Calculated properties

Ba₂Nb₅O₉ (#123), +1.5% (100) biaxial strain
functional: r2SCAN meta-GGA
lattice constant c: 12.43 Å
density: 6.702 g/cm³
mean distance to the nearest neighbour: 2.171 Å
shortest distance from O to its first shell of neighbours: 1.985 Å
longest distance from O to its first shell of neighbours: 2.213 Å
strain normal to the (100) plane: -0.691 %
experiment: unstrained Ba2Nb5O9 (P4/mmm): a = 4.171, c = 12.226 Å (diffraction)